Calculated properties

## orthorhombic CaGa<sub>2</sub>S<sub>4</sub> [Cccm]
PET-OMat-S (machine-learned potential) results
ΔE<sub>f</sub>: -1.11 eV atom⁻¹

## orthorhombic Sn<sub>15</sub>C [Amm2]
SCAN results
near-Fermi-level density of states (DOS, window half-width ≈ 0.4 eV): 0.187 states/eV per atom

## Cd2Zn3S4Se [R3m]
GGA-PBEsol results
direction-averaged hole mass m<sub>h</sub> (harmonic mean): 0.323 m_0

## tetragonal HfZrSe<sub>4</sub> [I4<sub>1</sub>/a]
HSE06@PBE results
calculated bandgap energy: 1.50 eV

## rhombohedral Al<sub>2</sub>AsSb [R3m], -3% uniaxial strain along [0001]
MACE-MPA-0 (machine-learned potential) results
remark: without LO-TO splitting
highest-frequency Γ mode without LO–TO splitting: 341 cm^-1

## tetragonal La<sub>4</sub>InSnSi<sub>4</sub> [P4/m]
SevenNet-0 (machine-learned potential) results
polycrystalline shear modulus in the Voigt-Reuss-Hill approximation: 21.83 GPa
modulus of elasticity (Hill average): 58.41 GPa
C<sub>11</sub>: 69.72 GPa
C<sub>12</sub>: 47.54 GPa
C<sub>13</sub>: 54.31 GPa
C<sub>33</sub>: 104.1 GPa

## rhombohedral SnSi<sub>11</sub> [R3], +1.5% biaxial strain in the (0001) plane
DFT-LDA results
calculated bandgap energy: 0.23 eV

## rhombohedral FeNi [R-3m]
MEAM (force field) results
volume: 11.5 Å3/atom
experimental value: FeNi (P4/mmm): volume = 11.49 Å³/atom (diffraction)

## monoclinic Na<sub>3</sub>Cr<sub>3</sub>GeO<sub>8</sub> [P2/m], +1% uniaxial strain along [010]
GGA-PBEsol results
net magnetization: 0.20 μ_B/atom

## δ-MoN [P63mc], +1.5% uniaxial strain along [0001]
GGA-PBE results
lattice parameter a: 5.720 Å
c: 5.757 Å
mass per unit volume: 8.955 g/cm³
mean NN distance: 2.156 Å
shortest N nearest-neighbour distance: 2.138 Å
first-shell N bond distance (max.): 2.244 Å
experimental value: unstrained MoN (hexagonal): density = 9.2 g/cm³ (298 K); unstrained MoN (hexagonal, P63mc): a = 5.725, c = 5.608 Å (superstructure cell with doubled axes)

## rhombohedral In<sub>3</sub>Ga<sub>4</sub>P<sub>7</sub> [R3m]
DFT-LDA results
effective mass of electrons: 0.08 m_0

## tetragonal Li<sub>2</sub>CaGeO<sub>4</sub> [I-42m]
HSE06@PBE results
calculated smallest valence-to-conduction band gap at the same k-point: 6.189 eV

## rhombohedral Sc<sub>2</sub>GaAlO<sub>6</sub> [R3], -1.5% biaxial strain in the (0001) plane
MS2 results
remark: doubtful
direction-averaged hole mass m<sub>h</sub> (harmonic mean): 1.753 m_0

## Ga3InAlN5 [Cm]
WC results
remark: doubtful: it includes the strain energy of another functional's geometry
ΔE<sub>f</sub>: -0.25 eV atom⁻¹

## NaCl-type HfC
PET-OMat-S (machine-learned potential) results
volume: 12.5 Å3/atom

## orthorhombic WRu [Cmmm], on the lattice of WMo
DFT-LDA results
mean NN distance: 2.710 Å
avg. NN distance at the Ru site (8 neighbors): 2.711 Å

## monoclinic Ta<sub>2</sub>NbVO<sub>10</sub> [Pm]
GLLB-SC results
remark: doubtful
effective mass of electrons: 2.68 m_0

## β-MgCl2 [P-3m1], +1.5% biaxial strain in the (0001) plane
r2SCAN+D3(BJ) results
lattice parameter a: 3.674 Å
mass per unit volume: 2.341 g/cm³
mean NN distance: 2.513 Å
shortest Cl nearest-neighbour distance: 2.513 Å
first-shell Cl bond distance (max.): 2.513 Å
strain perpendicular to the (0001) plane: -0.895 %
experimental value: unstrained MgCl2 (P-3m1): a = 3.641, c = 5.927 Å (diffraction); unstrained MgCl2 (rhombohedral, R-3m): density = 2.32 g/cm³

## orthorhombic MoNiCuAl [Pmmm]
GGA-PBEsol results
first-shell Cu bond distance (max.): 2.650 Å

## cubic BiSb [F-43m]
MS2 results
ΔE<sub>f</sub>: 0.35 eV atom⁻¹

## rhombohedral Al<sub>4</sub>As<sub>3</sub>Sb [R3m]
PBEsol0 results
calculated bandgap energy: 1.88 eV

## trigonal GaGe<sub>2</sub>InTe<sub>5</sub> [P3m1], on the lattice of ScGe2InTe5
LAK results
near-Fermi-level density of states (DOS, window half-width ≈ 0.2 eV): 0.288 states/eV per atom

## orthorhombic Sr<sub>2</sub>TiPbO<sub>6</sub> [Amm2], at 12 GPa
HSEsol results
calculated smallest valence-to-conduction band gap at the same k-point: 3.383 eV

## SrNb3O6 [R3m]
MACE-MPA-0 (machine-learned potential) results
ΔE<sub>f</sub>: -2.26 eV atom⁻¹